| Formula | Space group | Case | experiment | Functional | Result |
|---|---|---|---|---|---|
| BaLaGa2O6 | Fm-3m | - | - | HSE06 hybrid DFT | bulk modulus 167 GPa |
| Cs$_{2}$PtH$_{2}$ | I4/mmm | - | - | HSE06 hybrid DFT | average volume per atom 27 A^3/atom |
| Li$_{2}$TiO$_{3}$ | Imm2 | - | Li2TiO3 (C2/c): volume 8.86 Å³/atom (diffraction) | r2SCAN meta-GGA | average volume per atom 9 A^3/atom |
| SiGe | R3 | at 5 GPa | - | GFN1-xTB (tight binding) | average volume per atom 20 A^3/atom |